Simulation summary

| crystal | space group | system | measured | method | remark | result |
|---|---|---|---|---|---|---|
| Bi1 Nb1 O6 Pb2 | C2/m | - | - | DD-RSH-CAM | - | theoretical energy band gap 3.11 eV |
| Br2 F4 Rb2 Te1 | I4/mmm | - | - | vdW-DF3-opt2 | - | directionally averaged hole effective mass (harmonic mean) 0.601 m₀; Hill shear modulus 3.44 GPa; Hill-averaged Young's modulus 9.67 GPa; C11 26.88 GPa; C12 7.39 GPa |
| Al1 In1 S4 Zn1 | I-4 | +3% biaxial strain parallel to (100), zero out-of-plane strain | - | PBEsol | - | lowest Γ-point phonon frequency excluding acoustic modes (imaginary reported as negative) 86.35 cm-1; ε∞ (isotropic average) 5.667; direction-averaged n(0) 2.381 |
| H2 Mg2 O3 | P-3m1 | - | - | vdW-DF-cx | - | cell volume per atom 8.7 Å3/atom |
| Pb5 Sn3 | P-43m | - | - | PBEsol | - | average DOS within approximately ±0.4 eV of the Fermi level 0.233 states/eV per atom; highest phonon frequency at q = 0 for the cell used in the calculation 140.5 cm-1; ΔH_mix from the Fd-3m end members Sn and Pb 25.86 meV per atom |
| Cd1 Mg2 O4 Zn1 | R-3m | - | - | LDA | - | average electron effective mass 0.25 m₀ |
| SrCuNiZn2 | Cmcm | on the lattice of SrNiAuZn2 | - | MACE-MPA-0 (machine-learned potential) | - | lowest Γ-point phonon frequency excluding acoustic modes (imaginary reported as negative) 45.64 cm-1 |
| As1 Ga6 N2 P2 Sb1 | P1 | - | - | PBEsol | - | average DOS within approximately ±0.4 eV of the Fermi level 0.075 states/eV per atom; Hill shear modulus 51.14 GPa; Hill-averaged Young's modulus 129.1 GPa; ν (Hill average) 0.262; theoretical Vickers hardness (Hv, empirical model) 7.723 GPa; vL (polycrystal) 5.444 km/s |
| Pt2 Si2 Yb1 | I4/mmm | - | - | r2SCAN+rVV10 | doubtful: the average over energy may be far from the value at the Fermi level itself, and can even change the other way | average DOS within approximately ±0.2 eV of the Fermi level 1.220 states/eV per atom |
| C1 Hf2 Rh6 | Fm-3m | - | - | vdW-DF-cx | doubtful: it includes the strain energy of another functional's geometry | formation energy -0.76 eV atom⁻¹ |
| monoclinic barium carbonate | P2_1/m | at a pressure of 4 GPa | BaCO3 (Pnma) at ambient pressure: volume = 15.19 Å³/atom (diffraction) | MACE-MPA-0 (machine-learned potential) | doubtful: it relaxed to a cell whose proportions differ from the given one's by over 8% | cell volume per atom 15.0 Å3/atom |
| Ag2 Al1 Ga1 S4 | I-4 | - | - | PBEsol | - | directionally averaged hole effective mass (harmonic mean) 0.523 m₀; Hill shear modulus 21.49 GPa; Hill-averaged Young's modulus 58.75 GPa; C11 94.73 GPa; C12 65.71 GPa |
| RbMgCl3 | Pm-3m | -0.5% biaxial strain in the (110) plane | - | r2SCAN+D4 | - | lowest Γ-point phonon frequency excluding acoustic modes (imaginary reported as negative) 75.34 cm-1; ε∞ (isotropic average) 2.728; direction-averaged n(0) 1.651 |
| NiSi | P63/mmc | - | - | r2SCAN | - | average DOS within approximately ±0.2 eV of the Fermi level 0.421 states/eV per atom; ⟨vF⟩ 7.747 10⁵ m/s; E − E(Pnma) 509.2 meV per atom |
| Mo1 V2 Zn1 | P4/nmm | - | - | PBEsol+SOC | - | average DOS within approximately ±0.2 eV of the Fermi level 0.918 states/eV per atom; largest atomic spin magnetic moment 0.803 Bohr magnetons; max. abs. orbital moment on a single atom 0.020 Bohr magnetons |
| tetragonal YNbO4 | I41/a | +0.75% uniaxial strain along [001] | unstrained YNbO4 (C2/c): volume = 12.36 Å³/atom (diffraction) | PBEsol | - | cell volume per atom 12.2 Å3/atom |
| Al1 Ni1 Sc2 | P4/mmm | - | - | MACE-MPA-0 (machine-learned potential) | - | cell volume per atom 17.7 Å3/atom |
| La1 Mn2 Si2 | I4/mmm | - | net moment = 0.688 μB/atom (give or take 0.08, the ferromagnetic component of a canted order, at 3 K, by neutron diffraction, on a powder) | vdW-DF-cx | - | net magnetic moment μ 0.69 Bohr magnetons per atom |
| N4 Nb1 Ta2 V1 | Pmm2 | - | - | PBEsol | - | cell volume per atom 10.1 Å3/atom |
| anti-rutile dititanium nitride | - | - | volume = 12.37 Å³/atom (diffraction) | r2SCAN | - | cell volume per atom 12.3 Å3/atom |
| Al2 Nb5 V1 | I4/mmm | - | - | PBEsol | - | vL (polycrystal) 5.809 km/s; transverse wave speed cT in a polycrystalline solid 2.807 km/s; Debye temperature (elastic) 369.0 K |
| Ba2 Cu3 O5 | Cmmm | - | - | r2SCAN | without LO-TO splitting | highest optical phonon frequency at Γ 569 cm-1 |
| Hg3PbSe4 | P-43m | - | - | GAM | - | average electron effective mass 0.48 m₀ |
| YZr3N4 | Cmmm | - | - | WC | - | average DOS within approximately ±0.2 eV of the Fermi level 0.279 states/eV per atom |